Simulation summary

## cubic Sr2CrReO6 in Fm-3m
PBE results
remark: doubtful
lattice constant a: 7.870 Å
density: 6.941 g/cm³
mean distance to the nearest neighbour: 2.128 Å
shortest distance from Sr to its first shell of neighbours: 2.783 Å
longest distance from Sr to its first shell of neighbours: 2.783 Å
experiment: a = 7.815 Å (powder, X-ray diffraction)

## rhombohedral MgS2 in R-3m, relaxed from R-3m
PBE results
lattice constant a: 3.977 Å
lattice constant c: 13.72 Å
density: 2.343 g/cm³
mean distance to the nearest neighbour: 2.270 Å
shortest distance from Mg to another atom: 2.608 Å

## monoclinic Ru2GeSi in P21
PBEsol results
lattice constant a: 4.754 Å
lattice constant b: 4.762 Å
lattice constant c: 4.769 Å
density: 9.318 g/cm³
mean distance to the nearest neighbour: 2.411 Å
β of the conventional cell: 90.95 °

## trigonal NaLiS2 in P3m1
PBEsol results
lattice constant a: 4.220 Å
lattice constant c: 9.839 Å
density: 2.058 g/cm³
mean distance to the nearest neighbour: 2.443 Å
shortest distance from Na to its first shell of neighbours: 2.666 Å
longest distance from Na to its first shell of neighbours: 2.863 Å

## monoclinic Ni2Pt2GeSi3 in Pm, 7.5 GPa
PBEsol results
lattice constant a: 5.790 Å
lattice constant b: 3.461 Å
lattice constant c: 10.57 Å
density: 10.42 g/cm³
mean distance to the nearest neighbour: 2.330 Å
shortest distance from Ni to its first shell of neighbours: 2.244 Å

## orthorhombic RbNiHfF7 in Cmcm
PBE+U results
lattice constant a: 6.526 Å
lattice constant b: 11.29 Å
lattice constant c: 8.080 Å

## Cr3BSb in Cmcm
PBE results
lattice constant a: 3.027 Å
lattice constant b: 10.96 Å
lattice constant c: 8.018 Å

## tetragonal PtNiCu4Ga4 in P4mm
PBEsol results
lattice constant a: 3.121 Å
lattice constant c: 13.45 Å
density: 9.973 g/cm³
mean distance to the nearest neighbour: 2.526 Å

## tetragonal Hf3TiS8 in P-4m2
PBE results
lattice constant a: 4.340 Å
lattice constant c: 12.70 Å
density: 5.830 g/cm³
mean distance to the nearest neighbour: 2.503 Å

## tetragonal Pb2AlTaO6 in P4/mmm
PBE results
lattice constant a: 3.986 Å
lattice constant c: 7.907 Å
density: 9.492 g/cm³
mean distance to the nearest neighbour: 2.107 Å

## trigonal NbMoSSe3 in P3m1
rev-vdW-DF2 results
lattice constant a: 3.338 Å
lattice constant c: 12.73 Å
density: 6.186 g/cm³
mean distance to the nearest neighbour: 2.532 Å
shortest distance from Mo to its first shell of neighbours: 2.439 Å
longest distance from Mo to its first shell of neighbours: 2.557 Å

## monoclinic Li4TiVO6 in C2/c
PBE+U results
lattice constant a: 5.083 Å
lattice constant b: 8.806 Å
lattice constant c: 9.775 Å
β of the conventional cell: 99.90 °

## tetragonal Y2Sc2InN5 in I4/mmm, biaxially strained by -0.5% in the (001) plane
PBE results
lattice constant a: 3.330 Å
lattice constant c: 23.71 Å
density: 5.718 g/cm³
mean distance to the nearest neighbour: 2.274 Å
shortest distance from In to its first shell of neighbours: 2.354 Å
longest distance from In to its first shell of neighbours: 2.527 Å

## Ge2N2O in Cc, -0.5% uniaxial strain along [010]
PBEsol results
lattice constant a: 9.903 Å
lattice constant b: 5.404 Å
lattice constant c: 5.940 Å
density: 4.682 g/cm³
mean distance to the nearest neighbour: 1.813 Å
shortest distance from Ge to its first shell of neighbours: 1.793 Å

## hexagonal K5NaSe3 in P-62m, 6 GPa
PBE results
lattice constant a: 8.465 Å
lattice constant c: 4.051 Å
density: 3.008 g/cm³
mean distance to the nearest neighbour: 2.944 Å
shortest distance from Na to its first shell of neighbours: 2.650 Å
longest distance from Na to its first shell of neighbours: 2.650 Å

## orthorhombic Sr4AuInN2 in Amm2
PBEsol results
lattice constant a: 5.229 Å
lattice constant b: 3.722 Å
lattice constant c: 19.84 Å
density: 5.935 g/cm³
mean distance to the nearest neighbour: 2.628 Å
shortest distance from In to its first shell of neighbours: 2.870 Å